Relaxed structures from a DFT study of Ni on Mo's site in MoS2 (P63/mmc)

They can include metastable forms and reference structures, such as a clean host or a free molecule. Learned potentials proposed many of the starting structures, and made any amorphous part.

A periodic cell (Mo37NiS76, charge -2), relaxed in r2SCAN+rVV10:
114
Lattice="-11.1062 -8.2442 0 1.5866 -13.7404 0 -3.1732 -5.4962 12.4361" pbc="T T T"
S -1.615 -15.583 1.548
S -3.203 -12.839 1.534
S -7.904 -10.091 1.544
S -6.314 -7.343 1.535
S -7.923 -21.059 1.615
S -9.532 -18.308 1.556
S -6.36 -18.314 1.558
S -7.944 -15.574 1.562
S -4.776 -15.581 1.555
S -9.525 -12.813 1.551
S -6.358 -12.833 1.55
S 0.003 -12.801 1.621
S -11.105 -10.062 1.562
S -4.75 -10.089 1.557
S -1.58 -10.069 1.56
S -3.16 -7.329 1.552
S 0.001 -7.319 1.558
S -4.762 -4.59 1.557
S -1.585 -4.571 1.553
Ni -9.511 -20.752 3.103
Mo -6.261 -20.143 3.108
Mo -7.925 -17.403 3.112
Mo -4.768 -17.41 3.109
Mo -6.359 -14.653 3.11
Mo -3.192 -14.659 3.109
Mo -0.056 -14.673 3.107
Mo -9.524 -14.638 3.11
Mo -11.106 -11.9 3.109
Mo -7.932 -11.912 3.109
Mo -4.771 -11.929 3.11
Mo -1.673 -11.897 3.108
Mo -9.453 -9.183 3.108
Mo -6.329 -9.168 3.109
Mo -3.167 -9.159 3.11
Mo -0.018 -9.143 3.112
Mo -4.746 -6.427 3.11
Mo -1.58 -6.397 3.11
Mo -3.177 -3.666 3.109
S -7.927 -21.055 4.596
S 0.007 -12.797 4.59
S -9.531 -18.3 4.673
S -6.358 -18.315 4.662
S -3.175 -18.33 4.662
S -11.106 -15.562 4.662
S -7.943 -15.572 4.659
S -4.775 -15.581 4.664
S -1.614 -15.582 4.67
S -9.525 -12.812 4.668
S -6.358 -12.833 4.669
S -3.202 -12.839 4.684
S -11.106 -10.061 4.654
S -7.905 -10.09 4.674
S -4.75 -10.09 4.662
S -1.582 -10.071 4.661
S -6.315 -7.343 4.684
S -3.16 -7.329 4.667
S -1.585 -4.57 4.665
S -11.106 -22.899 7.771
S -9.519 -20.152 7.769
S -6.347 -20.152 7.769
S -11.103 -17.405 7.764
S -7.934 -17.405 7.764
S -4.758 -17.402 7.771
S -1.585 -17.402 7.772
S -12.693 -14.655 7.771
S -9.519 -14.655 7.768
S -6.344 -14.656 7.771
S -3.171 -14.656 7.772
S -11.106 -11.907 7.772
S -7.933 -11.908 7.771
S -4.758 -11.908 7.772
S -1.584 -11.91 7.77
S -9.52 -9.159 7.77
S -6.346 -9.16 7.771
S -3.172 -9.159 7.77
S -4.758 -6.41 7.772
Mo -9.521 -23.816 9.328
Mo -11.105 -21.07 9.329
Mo -7.933 -21.068 9.327
Mo -12.691 -18.32 9.326
Mo -9.519 -18.32 9.323
Mo -6.347 -18.32 9.326
Mo -3.172 -18.32 9.328
Mo -11.106 -15.574 9.324
Mo -7.932 -15.574 9.324
Mo -4.757 -15.572 9.328
Mo -1.586 -15.571 9.331
Mo -12.692 -12.824 9.328
Mo -9.52 -12.824 9.328
Mo -6.346 -12.825 9.328
Mo -3.172 -12.826 9.329
Mo -7.933 -10.076 9.328
Mo -4.759 -10.077 9.328
Mo -6.346 -7.328 9.327
Mo -3.173 -7.328 9.329
S -11.107 -22.9 10.889
S -7.933 -22.899 10.884
S -12.691 -20.152 10.885
S -9.519 -20.151 10.884
S -6.345 -20.151 10.882
S -11.105 -17.404 10.881
S -7.933 -17.404 10.881
S -4.759 -17.404 10.886
S -1.585 -17.403 10.886
S -12.69 -14.656 10.884
S -9.519 -14.658 10.881
S -6.346 -14.656 10.884
S -3.17 -14.656 10.89
S -11.106 -11.908 10.886
S -7.932 -11.907 10.884
S -4.759 -11.908 10.885
S -6.346 -9.159 10.884
S -3.171 -9.16 10.883
S -4.76 -6.41 10.886

A periodic cell (Mo17NiS36), relaxed in r2SCAN+rVV10 with forces of up to 0.14 eV/Å left:
54
Lattice="9.5196 0 0 4.7598 8.2442 0 0 0 12.4361" pbc="T T T"
S 1.667 0.859 1.474
S 3.189 3.666 1.505
S 9.519 3.748 1.472
S 7.946 6.417 1.455
S 4.833 0.902 1.551
S 6.344 3.61 1.561
S 4.719 6.427 1.562
S 11.136 6.473 1.55
S 8.131 1.022 1.848
Ni 9.96 2.079 2.849
Mo 3.194 1.797 3.036
Mo 11.092 4.605 3.03
Mo 4.746 4.563 3.099
Mo 7.855 4.65 3.061
Mo 6.375 7.214 3.063
Mo 9.491 7.305 3.091
Mo 6.312 1.811 3.196
Mo 12.667 7.294 3.198
S 1.48 0.922 4.459
S 9.476 3.568 4.457
S 3.129 3.633 4.6
S 4.685 0.883 4.663
S 6.346 3.673 4.672
S 11.044 6.348 4.661
S 4.773 6.393 4.674
S 7.933 6.404 4.686
S 7.727 0.784 4.844
S 3.165 1.825 7.74
S 6.341 1.827 7.736
S 9.516 1.826 7.74
S 4.752 4.572 7.742
S 7.93 4.572 7.74
S 11.101 4.572 7.739
S 6.342 7.325 7.741
S 9.515 7.324 7.739
S 12.688 7.322 7.736
Mo 1.585 0.915 9.296
Mo 4.76 0.915 9.29
Mo 7.933 0.914 9.288
Mo 3.171 3.661 9.294
Mo 6.346 3.661 9.293
Mo 9.52 3.661 9.295
Mo 4.758 6.41 9.292
Mo 7.933 6.41 9.292
Mo 11.108 6.41 9.291
S 3.17 1.825 10.848
S 6.343 1.823 10.845
S 9.511 1.824 10.847
S 4.754 4.574 10.845
S 7.927 4.573 10.844
S 11.102 4.576 10.847
S 6.34 7.32 10.845
S 9.518 7.323 10.844
S 12.687 7.324 10.845

A periodic cell (Mo37NiS76), relaxed in r2SCAN+rVV10 with forces of up to 0.23 eV/Å left:
114
Lattice="-11.1062 -8.2442 0 1.5866 -13.7404 0 -3.1732 -5.4962 12.4361" pbc="T T T"
S -7.841 -21.095 1.481
S -6.33 -18.315 1.511
S -9.496 -18.242 1.481
S -4.754 -15.569 1.55
S -7.928 -15.521 1.518
S -7.93 -10.09 1.54
S -6.291 -7.355 1.519
S -0.009 -7.325 1.54
S -4.753 -4.586 1.546
S -1.574 -15.548 1.611
S -9.543 -12.81 1.552
S -6.347 -12.824 1.551
S -3.141 -12.829 1.608
S -11.151 -10.055 1.594
S -4.75 -10.097 1.556
S -1.589 -10.127 1.592
S -3.162 -7.351 1.558
S -1.596 -4.581 1.56
S 0.18 -12.719 1.852
Ni -9.057 -19.894 2.873
Mo -6.292 -20.19 3.045
Mo -7.938 -17.35 3.046
Mo -4.764 -17.41 3.089
Mo -9.522 -14.65 3.096
Mo -6.35 -14.656 3.103
Mo -3.198 -14.672 3.144
Mo -11.127 -11.908 3.126
Mo -7.941 -11.912 3.103
Mo -4.778 -11.916 3.122
Mo -9.526 -9.21 3.094
Mo -6.339 -9.168 3.099
Mo -3.178 -9.179 3.127
Mo -0.049 -9.145 3.096
Mo -4.753 -6.421 3.101
Mo -1.583 -6.417 3.111
Mo -3.184 -3.685 3.121
Mo -0.033 -14.653 3.237
Mo -1.605 -11.933 3.237
S -8.015 -21.023 4.492
S -9.52 -18.427 4.49
S -6.372 -18.342 4.606
S -7.944 -15.579 4.65
S -3.194 -18.337 4.661
S -11.097 -15.578 4.66
S -4.792 -15.6 4.672
S -1.643 -15.632 4.712
S -9.525 -12.831 4.664
S -6.369 -12.832 4.667
S -3.248 -12.849 4.714
S -11.09 -10.089 4.705
S -7.932 -10.076 4.654
S -4.774 -10.085 4.674
S -1.586 -10.057 4.708
S -6.347 -7.338 4.652
S -3.176 -7.333 4.667
S -1.598 -4.596 4.678
S -0.181 -12.93 4.864
S -11.106 -22.901 7.772
S -9.52 -20.151 7.771
S -6.347 -20.153 7.769
S -11.103 -17.405 7.77
S -7.934 -17.405 7.768
S -4.759 -17.405 7.77
S -1.584 -17.404 7.773
S -12.693 -14.656 7.772
S -9.518 -14.657 7.77
S -6.345 -14.657 7.771
S -3.171 -14.655 7.773
S -11.106 -11.907 7.771
S -7.932 -11.906 7.77
S -4.76 -11.906 7.773
S -1.589 -11.905 7.772
S -9.518 -9.155 7.769
S -6.346 -9.158 7.771
S -3.174 -9.159 7.773
S -4.76 -6.412 7.771
Mo -9.518 -23.815 9.326
Mo -11.108 -21.068 9.325
Mo -7.933 -21.067 9.328
Mo -12.694 -18.319 9.329
Mo -9.519 -18.321 9.328
Mo -6.345 -18.321 9.325
Mo -3.173 -18.321 9.325
Mo -11.106 -15.573 9.326
Mo -7.932 -15.574 9.326
Mo -4.759 -15.575 9.326
Mo -1.585 -15.573 9.329
Mo -12.692 -12.824 9.328
Mo -9.518 -12.824 9.324
Mo -6.347 -12.825 9.326
Mo -3.174 -12.823 9.328
Mo -7.933 -10.074 9.326
Mo -4.761 -10.075 9.328
Mo -6.347 -7.327 9.327
Mo -3.175 -7.328 9.328
S -11.104 -22.897 10.882
S -7.931 -22.898 10.881
S -12.693 -20.151 10.883
S -9.52 -20.151 10.882
S -6.345 -20.15 10.884
S -11.105 -17.403 10.882
S -7.93 -17.405 10.882
S -4.757 -17.406 10.884
S -1.587 -17.405 10.884
S -12.693 -14.657 10.881
S -9.518 -14.656 10.88
S -6.345 -14.657 10.882
S -3.174 -14.656 10.882
S -11.102 -11.907 10.881
S -7.932 -11.907 10.88
S -4.761 -11.907 10.883
S -6.347 -9.157 10.884
S -3.174 -9.157 10.884
S -4.761 -6.408 10.885

A periodic cell (Mo17NiS36), relaxed in r2SCAN+rVV10 with forces of up to 0.11 eV/Å left:
54
Lattice="9.5196 0 0 4.7598 8.2442 0 0 0 12.4361" pbc="T T T"
S 7.951 6.428 1.5
S 11.11 6.434 1.548
S 1.585 0.916 1.601
S 4.779 0.914 1.553
S 7.958 0.919 1.601
S 3.172 3.664 1.556
S 6.361 3.657 1.559
S 9.526 3.694 1.591
S 4.759 6.412 1.554
Mo 3.206 1.807 3.104
Mo 6.34 1.819 3.116
Ni 10.009 2.13 3.094
Mo 4.762 4.573 3.109
Mo 11.103 4.63 3.104
Mo 7.876 4.657 3.107
Mo 6.371 7.232 3.106
Mo 9.511 7.327 3.108
Mo 12.686 7.309 3.116
S 1.572 0.919 4.599
S 9.523 3.683 4.61
S 4.769 0.911 4.667
S 7.929 0.902 4.653
S 3.168 3.661 4.655
S 6.362 3.66 4.662
S 4.763 6.41 4.665
S 7.949 6.428 4.714
S 11.105 6.425 4.67
S 3.176 1.833 7.772
S 6.35 1.832 7.771
S 9.523 1.833 7.773
S 4.762 4.581 7.775
S 7.936 4.581 7.774
S 11.11 4.582 7.772
S 6.349 7.332 7.775
S 9.524 7.332 7.774
S 12.696 7.332 7.771
Mo 1.594 0.923 9.328
Mo 4.769 0.923 9.326
Mo 7.94 0.922 9.326
Mo 3.18 3.669 9.326
Mo 6.355 3.668 9.327
Mo 9.528 3.669 9.325
Mo 4.766 6.419 9.326
Mo 7.941 6.418 9.326
Mo 11.116 6.418 9.326
S 3.177 1.833 10.881
S 6.351 1.832 10.881
S 9.522 1.834 10.879
S 4.762 4.58 10.878
S 7.937 4.58 10.878
S 11.109 4.582 10.88
S 6.349 7.331 10.879
S 9.525 7.33 10.879
S 12.695 7.331 10.882

A periodic cell (Mo37NiS76, charge -1, atomic moments summing to 0.8 μB), relaxed in r2SCAN+rVV10 with forces of up to 0.13 eV/Å left:
114
Lattice="-11.1062 -8.2442 0 1.5866 -13.7404 0 -3.1732 -5.4962 12.4361" pbc="T T T"
S -7.953 -15.551 1.538
S -1.625 -15.597 1.544
S -3.229 -12.855 1.535
S -1.611 -10.08 1.542
S -0.029 -7.284 1.533
S -6.373 -18.366 1.584
S -9.553 -18.284 1.554
S -4.792 -15.599 1.557
S -9.539 -12.816 1.557
S -6.368 -12.832 1.558
S -0.051 -12.841 1.558
S -11.102 -10.075 1.577
S -7.951 -10.08 1.58
S -4.778 -10.087 1.557
S -6.372 -7.346 1.581
S -3.196 -7.334 1.552
S -4.79 -4.597 1.562
S -1.614 -4.573 1.56
S -7.994 -21.053 1.672
Ni -10.051 -19.856 3.009
Mo -7.921 -17.36 3.103
Mo -4.786 -17.427 3.122
Mo -6.372 -14.666 3.111
Mo -3.208 -14.672 3.106
Mo -0.031 -14.721 3.104
Mo -9.544 -14.646 3.107
Mo -1.657 -11.956 3.082
Mo -11.125 -11.911 3.12
Mo -7.942 -11.921 3.119
Mo -4.781 -11.922 3.11
Mo -6.35 -9.181 3.129
Mo -3.19 -9.17 3.103
Mo -0.016 -9.094 3.082
Mo -4.77 -6.429 3.118
Mo -1.612 -6.409 3.108
Mo -3.208 -3.674 3.114
Mo -6.346 -20.187 3.173
Mo -9.521 -9.186 3.167
S -9.544 -18.367 4.556
S 0.028 -12.807 4.552
S -1.589 -10.093 4.634
S -6.379 -18.332 4.683
S -3.197 -18.336 4.676
S -11.131 -15.554 4.666
S -7.96 -15.559 4.676
S -4.786 -15.586 4.668
S -1.624 -15.586 4.672
S -9.539 -12.829 4.673
S -6.36 -12.838 4.67
S -3.201 -12.849 4.666
S -11.132 -10.086 4.684
S -7.923 -10.114 4.691
S -4.755 -10.094 4.671
S -6.324 -7.356 4.691
S -3.184 -7.344 4.667
S -1.617 -4.584 4.668
S -7.848 -21.136 4.752
S -11.104 -22.898 7.775
S -9.516 -20.153 7.775
S -6.344 -20.152 7.774
S -11.104 -17.402 7.774
S -7.934 -17.404 7.774
S -4.758 -17.404 7.775
S -1.584 -17.403 7.776
S -12.691 -14.654 7.778
S -9.52 -14.655 7.779
S -6.346 -14.655 7.776
S -3.172 -14.656 7.774
S -11.105 -11.907 7.778
S -7.934 -11.908 7.778
S -4.76 -11.907 7.775
S -1.583 -11.908 7.772
S -9.519 -9.16 7.776
S -6.347 -9.158 7.775
S -3.172 -9.157 7.775
S -4.758 -6.41 7.777
Mo -9.518 -23.816 9.333
Mo -11.104 -21.067 9.331
Mo -7.93 -21.069 9.33
Mo -12.691 -18.32 9.328
Mo -9.519 -18.321 9.33
Mo -6.345 -18.32 9.329
Mo -3.171 -18.319 9.332
Mo -11.106 -15.572 9.333
Mo -7.932 -15.572 9.331
Mo -4.758 -15.572 9.33
Mo -1.585 -15.571 9.331
Mo -12.691 -12.823 9.334
Mo -9.52 -12.823 9.335
Mo -6.346 -12.823 9.332
Mo -3.172 -12.823 9.328
Mo -7.933 -10.075 9.332
Mo -4.759 -10.075 9.33
Mo -6.345 -7.326 9.331
Mo -3.171 -7.326 9.332
S -11.106 -22.899 10.887
S -7.932 -22.9 10.888
S -12.692 -20.151 10.884
S -9.517 -20.152 10.886
S -6.345 -20.151 10.886
S -11.107 -17.405 10.886
S -7.933 -17.405 10.885
S -4.759 -17.404 10.886
S -1.584 -17.402 10.888
S -12.692 -14.654 10.891
S -9.519 -14.656 10.889
S -6.345 -14.656 10.886
S -3.172 -14.653 10.885
S -11.107 -11.908 10.892
S -7.932 -11.907 10.889
S -4.758 -11.906 10.885
S -6.345 -9.159 10.886
S -3.171 -9.16 10.886
S -4.758 -6.41 10.888

A periodic cell (Mo17NiS36, charge +1, atomic moments summing to 0.9 μB), relaxed in r2SCAN+rVV10 with forces of up to 0.20 eV/Å left:
54
Lattice="9.5196 0 0 4.7598 8.2442 0 0 0 12.4361" pbc="T T T"
S 7.737 0.769 1.343
S 4.666 0.874 1.523
S 6.324 3.651 1.515
S 11.012 6.327 1.515
S 4.755 6.377 1.5
S 7.907 6.389 1.514
S 3.106 3.619 1.575
S 1.442 0.914 1.724
S 9.454 3.543 1.721
Mo 6.293 1.796 3.002
Mo 12.638 7.281 2.964
Mo 3.161 1.788 3.142
Mo 4.726 4.552 3.079
Mo 7.844 4.619 3.124
Mo 6.338 7.214 3.118
Mo 9.474 7.296 3.093
Mo 11.07 4.585 3.15
Ni 9.912 2.056 3.342
S 8.091 0.998 4.355
S 4.8 0.891 4.634
S 6.319 3.604 4.628
S 4.689 6.409 4.614
S 11.12 6.463 4.631
S 1.632 0.849 4.714
S 3.169 3.654 4.673
S 9.505 3.74 4.719
S 7.92 6.405 4.714
S 3.182 1.823 7.784
S 6.353 1.821 7.784
S 9.524 1.822 7.783
S 4.766 4.572 7.786
S 7.938 4.571 7.785
S 11.112 4.574 7.783
S 6.351 7.319 7.786
S 9.528 7.322 7.787
S 12.698 7.321 7.786
Mo 1.597 0.914 9.334
Mo 4.772 0.914 9.338
Mo 7.943 0.912 9.338
Mo 3.183 3.66 9.335
Mo 6.358 3.659 9.336
Mo 9.532 3.659 9.332
Mo 4.77 6.41 9.339
Mo 7.944 6.409 9.337
Mo 11.118 6.41 9.339
S 3.176 1.824 10.887
S 6.354 1.822 10.888
S 9.526 1.826 10.884
S 4.763 4.571 10.884
S 7.941 4.571 10.885
S 11.11 4.57 10.885
S 6.353 7.324 10.886
S 9.525 7.319 10.887
S 12.696 7.324 10.889

A periodic cell (Mo17NiS36, charge +1, net moment 1 μB), relaxed in HSE06 with forces of up to 0.13 eV/Å left:
54
Lattice="9.5196 0 0 4.7598 8.2442 0 0 0 12.4361" pbc="T T T"
S 1.685 0.804 1.465
S 4.782 0.904 1.542
S 7.928 0.906 1.515
S 4.748 6.376 1.532
S 3.101 3.663 1.605
S 6.35 3.692 1.6
S 7.981 6.344 1.566
S 11.075 6.366 1.581
S 9.493 3.51 1.786
Ni 9.603 1.374 2.853
Mo 6.382 7.296 3.038
Mo 3.184 1.797 3.069
Mo 6.321 1.861 3.08
Mo 4.725 4.576 3.109
Mo 9.527 7.333 3.11
Mo 12.677 7.329 3.058
Mo 7.907 4.616 3.215
Mo 11.04 4.611 3.202
S 1.538 0.928 4.498
S 8.096 1.048 4.454
S 4.766 0.922 4.623
S 4.756 6.444 4.602
S 3.14 3.636 4.654
S 6.302 3.661 4.674
S 7.91 6.494 4.671
S 11.136 6.497 4.655
S 9.484 3.906 4.825
S 3.172 1.837 7.777
S 6.347 1.838 7.777
S 9.52 1.839 7.78
S 4.758 4.589 7.777
S 7.93 4.589 7.779
S 11.106 4.59 7.776
S 6.345 7.339 7.779
S 9.52 7.338 7.777
S 12.694 7.34 7.777
Mo 1.59 0.928 9.315
Mo 4.763 0.928 9.312
Mo 7.937 0.929 9.313
Mo 3.175 3.676 9.31
Mo 6.349 3.676 9.311
Mo 9.523 3.677 9.308
Mo 4.762 6.425 9.312
Mo 7.936 6.424 9.31
Mo 11.11 6.425 9.31
S 3.174 1.843 10.845
S 6.345 1.842 10.845
S 9.52 1.844 10.846
S 4.757 4.587 10.844
S 7.934 4.588 10.844
S 11.103 4.589 10.844
S 6.347 7.334 10.845
S 9.52 7.335 10.844
S 12.69 7.336 10.845

A periodic cell (Mo17NiS36), relaxed in HSE06 with forces of up to 0.13 eV/Å left:
54
Lattice="9.5196 0 0 4.7598 8.2442 0 0 0 12.4361" pbc="T T T"
S 1.702 0.803 1.467
S 7.92 0.903 1.516
S 4.749 6.398 1.54
S 4.789 0.916 1.553
S 3.105 3.675 1.603
S 6.33 3.706 1.582
S 7.988 6.333 1.566
S 11.071 6.358 1.582
S 9.482 3.479 1.811
Ni 9.615 1.316 2.86
Mo 6.412 7.294 3.037
Mo 3.19 1.822 3.07
Mo 6.321 1.904 3.083
Mo 4.723 4.595 3.108
Mo 9.524 7.324 3.107
Mo 12.659 7.336 3.058
Mo 7.883 4.586 3.199
Mo 11.032 4.601 3.208
S 8.099 1.053 4.437
S 1.553 0.914 4.491
S 4.771 0.928 4.61
S 4.759 6.464 4.59
S 3.151 3.645 4.654
S 6.285 3.675 4.678
S 7.917 6.471 4.665
S 11.129 6.494 4.652
S 9.484 3.872 4.804
S 3.171 1.839 7.779
S 6.348 1.84 7.779
S 9.52 1.84 7.781
S 4.757 4.592 7.779
S 7.93 4.591 7.779
S 11.106 4.591 7.777
S 6.344 7.34 7.781
S 9.521 7.338 7.779
S 12.693 7.341 7.779
Mo 1.589 0.929 9.317
Mo 4.764 0.929 9.313
Mo 7.937 0.93 9.316
Mo 3.174 3.677 9.312
Mo 6.348 3.677 9.313
Mo 9.522 3.678 9.31
Mo 4.761 6.426 9.314
Mo 7.936 6.424 9.312
Mo 11.11 6.425 9.313
S 3.175 1.844 10.847
S 6.345 1.843 10.847
S 9.52 1.845 10.849
S 4.756 4.589 10.847
S 7.934 4.588 10.847
S 11.103 4.588 10.847
S 6.347 7.334 10.847
S 9.52 7.336 10.847
S 12.69 7.337 10.849

A periodic cell (Mo17NiS36, charge -1, net moment 1 μB), relaxed in HSE06 with forces of up to 0.17 eV/Å left:
54
Lattice="9.5196 0 0 4.7598 8.2442 0 0 0 12.4361" pbc="T T T"
S 1.687 0.831 1.485
S 4.78 0.905 1.526
S 7.892 0.9 1.519
S 4.758 6.41 1.548
S 3.122 3.686 1.6
S 6.346 3.71 1.588
S 7.988 6.338 1.571
S 11.064 6.354 1.579
S 9.495 3.446 1.823
Ni 9.566 1.296 2.866
Mo 6.417 7.309 3.044
Mo 3.222 1.829 3.067
Mo 6.292 1.885 3.079
Mo 4.736 4.598 3.106
Mo 9.523 7.325 3.108
Mo 12.646 7.329 3.057
Mo 7.89 4.59 3.197
Mo 11.071 4.599 3.198
S 8.063 1.042 4.442
S 1.53 0.959 4.474
S 4.767 0.919 4.639
S 3.167 3.653 4.648
S 4.763 6.47 4.588
S 6.298 3.677 4.669
S 7.923 6.47 4.664
S 11.12 6.479 4.655
S 9.495 3.843 4.808
S 3.172 1.841 7.778
S 6.348 1.841 7.778
S 9.52 1.841 7.778
S 4.758 4.593 7.777
S 7.932 4.59 7.776
S 11.107 4.59 7.775
S 6.345 7.34 7.779
S 9.521 7.339 7.777
S 12.694 7.341 7.777
Mo 1.59 0.93 9.316
Mo 4.764 0.929 9.313
Mo 7.938 0.93 9.315
Mo 3.175 3.678 9.312
Mo 6.35 3.678 9.313
Mo 9.523 3.678 9.309
Mo 4.763 6.426 9.313
Mo 7.937 6.424 9.311
Mo 11.11 6.424 9.312
S 3.175 1.844 10.848
S 6.347 1.844 10.848
S 9.521 1.845 10.85
S 4.758 4.59 10.847
S 7.936 4.588 10.847
S 11.104 4.588 10.847
S 6.348 7.335 10.847
S 9.521 7.335 10.846
S 12.691 7.337 10.848

A periodic cell (Mo17NiS36, charge -2), relaxed in HSE06:
54
Lattice="9.5196 0 0 4.7598 8.2442 0 0 0 12.4361" pbc="T T T"
S 9.502 3.806 1.39
S 4.768 0.924 1.546
S 3.193 3.673 1.549
S 6.309 3.683 1.538
S 7.935 6.47 1.536
S 11.113 6.463 1.534
S 4.77 6.483 1.612
S 1.508 1.007 1.743
S 8.027 1.024 1.749
Mo 7.903 4.587 3.004
Mo 11.115 4.593 3.012
Mo 3.242 1.868 3.127
Mo 6.273 1.887 3.125
Mo 4.752 4.613 3.094
Mo 6.43 7.323 3.146
Mo 9.525 7.329 3.089
Mo 12.625 7.317 3.141
Ni 9.523 1.267 3.32
S 9.51 3.414 4.356
S 3.15 3.706 4.61
S 6.36 3.721 4.613
S 7.994 6.343 4.62
S 11.058 6.348 4.625
S 4.772 6.431 4.644
S 1.669 0.862 4.69
S 4.765 0.907 4.686
S 7.865 0.888 4.68
S 3.177 1.846 7.791
S 6.347 1.846 7.791
S 9.52 1.847 7.786
S 4.76 4.593 7.789
S 7.936 4.59 7.79
S 11.103 4.59 7.789
S 6.348 7.337 7.79
S 9.521 7.34 7.792
S 12.692 7.338 7.788
Mo 1.589 0.932 9.322
Mo 4.764 0.93 9.328
Mo 7.939 0.932 9.322
Mo 3.176 3.68 9.326
Mo 6.351 3.681 9.326
Mo 9.523 3.679 9.33
Mo 4.763 6.427 9.325
Mo 7.937 6.425 9.327
Mo 11.11 6.424 9.327
S 3.172 1.842 10.862
S 6.351 1.843 10.862
S 9.521 1.842 10.862
S 4.76 4.595 10.863
S 7.934 4.591 10.866
S 11.106 4.591 10.867
S 6.346 7.342 10.861
S 9.521 7.337 10.863
S 12.695 7.341 10.862

A periodic cell (Mo17NiS36, charge -3, net moment 1 μB), relaxed in HSE06 with forces of up to 0.21 eV/Å left:
54
Lattice="9.5196 0 0 4.7598 8.2442 0 0 0 12.4361" pbc="T T T"
S 9.508 3.832 1.394
S 4.773 0.922 1.533
S 6.323 3.674 1.548
S 7.929 6.483 1.544
S 11.117 6.484 1.531
S 3.175 3.659 1.558
S 4.766 6.454 1.605
S 1.507 0.999 1.742
S 8.029 1.018 1.746
Mo 7.917 4.611 3.008
Mo 11.101 4.629 3.018
Mo 3.25 1.837 3.128
Mo 6.268 1.864 3.125
Mo 4.75 4.593 3.093
Mo 6.402 7.298 3.145
Mo 9.525 7.345 3.093
Mo 12.643 7.295 3.143
Ni 9.524 1.269 3.318
S 9.517 3.476 4.366
S 3.136 3.694 4.601
S 6.371 3.713 4.603
S 4.766 6.402 4.648
S 7.987 6.359 4.622
S 11.063 6.371 4.64
S 1.668 0.865 4.697
S 4.769 0.906 4.701
S 7.871 0.89 4.686
S 3.177 1.845 7.787
S 6.347 1.844 7.787
S 9.521 1.849 7.782
S 4.761 4.592 7.784
S 7.938 4.589 7.785
S 11.101 4.591 7.785
S 6.347 7.335 7.786
S 9.521 7.339 7.786
S 12.692 7.34 7.784
Mo 1.589 0.931 9.32
Mo 4.764 0.93 9.325
Mo 7.941 0.933 9.322
Mo 3.176 3.68 9.323
Mo 6.351 3.679 9.323
Mo 9.522 3.681 9.33
Mo 4.763 6.426 9.323
Mo 7.938 6.423 9.325
Mo 11.109 6.426 9.325
S 3.173 1.843 10.861
S 6.35 1.842 10.862
S 9.522 1.844 10.864
S 4.761 4.593 10.864
S 7.933 4.591 10.868
S 11.105 4.592 10.868
S 6.345 7.34 10.86
S 9.522 7.338 10.865
S 12.695 7.342 10.861

A periodic cell (Mo17NiS36, charge +2), relaxed in HSE06 with forces of up to 0.12 eV/Å left:
54
Lattice="9.5196 0 0 4.7598 8.2442 0 0 0 12.4361" pbc="T T T"
S 1.673 0.816 1.497
S 7.941 0.915 1.536
S 4.752 6.382 1.544
S 4.778 0.906 1.556
S 3.109 3.664 1.614
S 6.35 3.696 1.602
S 7.976 6.36 1.571
S 11.08 6.373 1.593
S 9.495 3.555 1.772
Ni 9.591 1.372 2.903
Mo 3.184 1.805 3.087
Mo 6.325 1.866 3.086
Mo 4.73 4.581 3.119
Mo 6.386 7.299 3.058
Mo 9.527 7.336 3.119
Mo 12.68 7.334 3.07
Mo 7.907 4.622 3.209
Mo 11.045 4.611 3.213
S 1.566 0.912 4.536
S 8.068 1.028 4.484
S 4.775 0.925 4.631
S 4.756 6.442 4.617
S 3.15 3.642 4.668
S 6.305 3.664 4.678
S 7.916 6.489 4.684
S 11.134 6.499 4.662
S 9.491 3.899 4.822
S 3.172 1.841 7.792
S 6.347 1.841 7.792
S 9.52 1.843 7.793
S 4.757 4.591 7.793
S 7.93 4.59 7.793
S 11.105 4.591 7.792
S 6.344 7.338 7.793
S 9.52 7.337 7.793
S 12.692 7.338 7.792
Mo 1.59 0.93 9.322
Mo 4.765 0.929 9.319
Mo 7.939 0.93 9.321
Mo 3.176 3.678 9.32
Mo 6.35 3.678 9.32
Mo 9.523 3.679 9.319
Mo 4.763 6.426 9.321
Mo 7.937 6.424 9.32
Mo 11.111 6.424 9.321
S 3.174 1.841 10.848
S 6.346 1.841 10.848
S 9.52 1.843 10.848
S 4.757 4.588 10.848
S 7.933 4.588 10.85
S 6.346 7.335 10.848
S 9.519 7.336 10.848
S 12.691 7.337 10.849
S 11.104 4.588 10.85

A periodic cell (Mo17NiS36, charge -4), relaxed in HSE06 with forces of up to 0.12 eV/Å left:
54
Lattice="9.5196 0 0 4.7598 8.2442 0 0 0 12.4361" pbc="T T T"
S 7.904 0.871 1.534
S 9.529 3.745 1.532
S 11.119 6.418 1.519
S 4.725 0.887 1.565
S 3.19 3.611 1.614
S 6.357 3.666 1.568
S 4.83 6.4 1.611
S 7.935 6.477 1.59
S 1.451 0.994 1.838
Ni 9.021 2.125 2.919
Mo 6.302 1.792 3.074
Mo 4.783 4.554 3.122
Mo 7.952 4.641 3.07
Mo 11.157 4.64 3.09
Mo 12.7 7.236 3.09
Mo 9.56 7.315 3.121
Mo 3.239 1.787 3.188
Mo 6.389 7.292 3.198
S 8.08 0.94 4.476
S 9.562 3.556 4.482
S 6.4 3.642 4.608
S 4.84 0.878 4.69
S 3.179 3.66 4.654
S 4.775 6.38 4.662
S 8.004 6.371 4.669
S 11.138 6.416 4.68
S 1.741 0.815 4.81
S 3.179 1.831 7.805
S 6.362 1.821 7.808
S 9.538 1.835 7.804
S 4.765 4.58 7.796
S 7.937 4.574 7.808
S 11.123 4.579 7.805
S 6.346 7.317 7.787
S 9.529 7.319 7.804
S 12.697 7.319 7.794
Mo 1.605 0.885 9.328
Mo 4.77 0.906 9.336
Mo 7.966 0.897 9.334
Mo 3.191 3.677 9.339
Mo 6.349 3.678 9.335
Mo 9.554 3.683 9.339
Mo 4.763 6.413 9.337
Mo 7.924 6.418 9.333
Mo 11.13 6.406 9.338
S 3.177 1.826 10.867
S 6.364 1.82 10.865
S 9.541 1.828 10.862
S 4.768 4.582 10.876
S 7.935 4.578 10.862
S 11.126 4.581 10.873
S 6.35 7.324 10.882
S 9.53 7.321 10.872
S 12.7 7.324 10.879
